According to DFT-HSE06, fluor-topaz (Al2SiO4F2) has a theoretical smallest direct band-gap energy Eg,dir of 8.08 eV.

At the HSE06+D3 level, ZrSnO3 (space group R-3) shows a theoretical smallest direct band-gap energy Eg,dir of 3.70 eV, a mass density of 5.16 g cm⁻³ and an energy relative to the most stable decomposition products of 187 meV atom⁻¹.

At the DFT-HSE06 level, orthorhombic BeSiN2 (space group Pna21) shows a theoretical smallest direct band-gap energy Eg,dir of 6.67 eV.

At the r2SCAN+U level, Ca2VO4 (space group Pbam) shows a theoretical smallest direct band-gap energy Eg,dir of 1.68 eV.

According to DFT-HSE06, monoclinic SrAlSiN3 (space group #9) has a theoretical smallest direct band-gap energy Eg,dir of 4.73 eV and a theoretical SOC-corrected band gap of 4.60 eV.

At the DFT-HSE06 level, monoclinic AsSe2 (space group #5) shows a theoretical smallest direct band-gap energy Eg,dir of 1.89 eV.

According to DFT-HSE06, triclinic Na2LiP3O9·4H2O (space group #2) has a theoretical smallest direct band-gap energy Eg,dir of 7.24 eV.

According to DFT-HSE06, cubic Mg6SiO8 (space group #225) has a theoretical smallest direct band-gap energy Eg,dir of 6.92 eV.

At the DFT-HSE06 level, Sr5Bi2Se2S6 (space group P-3m1) shows a theoretical smallest direct band-gap energy Eg,dir of 1.38 eV.

According to DFT-HSE06, orthorhombic Ca3Tc2O7 (space group #36) has a theoretical smallest direct band-gap energy Eg,dir of 2.80 eV, a mass density of 4.83 g cm⁻³ and an energy relative to the most stable decomposition products of 3 meV atom⁻¹.

According to DFT-HSE06, tetragonal Li2CaGeO4 (space group #121) has a theoretical smallest direct band-gap energy Eg,dir of 6.23 eV.

According to DFT-HSE06, rhombohedral PbAl2Sb2O7 (space group #155) has a theoretical smallest direct band-gap energy Eg,dir of 4.61 eV.

At the DFT-HSE06 level, tetragonal NaGaTe2 (space group #140) shows a theoretical smallest direct band-gap energy Eg,dir of 1.04 eV.

According to DFT-HSE06, gamma-Ca2SiO4 has a theoretical smallest direct band-gap energy Eg,dir of 6.10 eV.

According to DFT-HSE06, trigonal LiMgAlH6 (space group #150) has a theoretical smallest direct band-gap energy Eg,dir of 4.76 eV.

According to DFT-HSE06, monoclinic Ti2Si2O7 (space group #12) has a theoretical smallest direct band-gap energy Eg,dir of 3.18 eV, a mass density of 3.62 g cm⁻³ and an energy relative to the most stable decomposition products of 22 meV atom⁻¹.

At the DFT-HSE06 level, monoclinic ScBr2Cl (space group #12) shows a theoretical smallest direct band-gap energy Eg,dir of 4.14 eV.

According to DFT-HSE06, hexagonal BaAgP (space group #194) has a theoretical smallest direct band-gap energy Eg,dir of 1.19 eV.

According to DFT-HSE06, tetragonal LiTcO4 (space group #82) has a theoretical smallest direct band-gap energy Eg,dir of 5.23 eV and a theoretical SOC-corrected band gap of 5.21 eV.

According to DFT-HSE06, AlSiTe (space group R-3m) has a theoretical smallest direct band-gap energy Eg,dir of 1.93 eV and a theoretical SOC-corrected band gap of 1.44 eV.

At the r2SCAN+U level, rhombohedral NiPdF6 (space group #148) shows a theoretical smallest direct band-gap energy Eg,dir of 2.14 eV.

According to DFT-HSE06, cation-ordered wurtzite Zn3WN4 has a theoretical smallest direct band-gap energy Eg,dir of 4.05 eV.

As measured, TlGaTe2 (I4/mcm) has a band gap of 0.84 eV (thermal gap from electrical transport). According to DFT-HSE06, tetragonal TlGaTe2 (space group #140) has a theoretical smallest direct band-gap energy Eg,dir of 0.90 eV and a theoretical SOC-corrected band gap of 0.70 eV.

According to DFT-HSE06, NaH (space group Fm-3m) has a theoretical smallest direct band-gap energy Eg,dir of 5.81 eV.